DFT results

Li4Nb4SO7 in Cm, +2.25% biaxial strain in the (001) plane / r2SCAN / volume: 10.8 Å³/atom
stannite-type Cu2ZnSnS4 / PET-OMat-S (machine-learned potential) / volume: 20.3 Å³/atom; vs observed: Cu2ZnSnS4 (I-4): volume 20.02 Å³/atom (293 K, diffraction)
Sr2CaMgCl8 in Cmmm, +2% biaxial strain in the (100) plane / MACE-MPA-0 (machine-learned potential) / volume: 30.8 Å³/atom
W in P63/mmc / r²SCAN+SOC / volume: 16.3 Å³/atom; vs observed: W (Im-3m): volume 15.85 Å³/atom (diffraction)
MgScTi4Ni6 in I4/mmm / r2SCAN / volume: 14.0 Å³/atom
Ba2PdTe in R-3m / LDA / volume: 35.9 Å³/atom
C6H6ClN in P21/m / PET-OMat-S+D3(BJ) (machine-learned potential) / volume: 11.1 Å³/atom
delafossite ScCuO2 in R-3m, +4.5% biaxial strain in the (0001) plane / r2SCAN / volume: 13.7 Å³/atom; vs observed: unstrained ScCuO2 (R-3m): volume 12.75 Å³/atom (diffraction)
ordered Au3In0.5Al0.5 in P4/mmm / r2SCAN / volume: 17.6 Å³/atom
MgTaVO6 in Cm / PET-OMat-S (machine-learned potential) / volume: 12.1 Å³/atom
Cu2NiSn in R3m / PET-OMat-S (machine-learned potential) / volume: 13.9 Å³/atom; vs observed: Cu2NiSn (Fm-3m): volume 13.26 Å³/atom (diffraction)
CdZn6S7 in R3m / PBEsol / volume: 20.0 Å³/atom
Co3NiS6 in R-3 / PET-OMat-S (machine-learned potential) / volume: 14.9 Å³/atom
V3Ir3Ge2Si in P-62m / r2SCAN / volume: 14.5 Å³/atom
Ti3Te4 in C2/m, at 4.5 GPa / r2SCAN / volume: 22.8 Å³/atom
K2NaTa3O9 in P-3m1 / HSE06 / volume: 12.5 Å³/atom